DFT results

When orthorhombic AuAg2K2 (#71) is calculated with r2SCAN meta-GGA, the volume is 28.1 Å³ per atom. When rhombohedral FeF3 (R-3c) is calculated with r2SCAN+U, the volume is 12.8 Å³ per atom. In the lab, it shows a volume of 12.98 Å³/atom (diffraction). We ran r2SCAN meta-GGA on monoclinic V2U2C3 (#12) and found that its volume is 12.7 Å³ per atom. When YCrO4 (I41/a) is calculated with LAK, the volume is 12.0 Å³ per atom. Experiment gives YCrO4 (I41/amd) a volume of 13.17 Å³/atom (diffraction).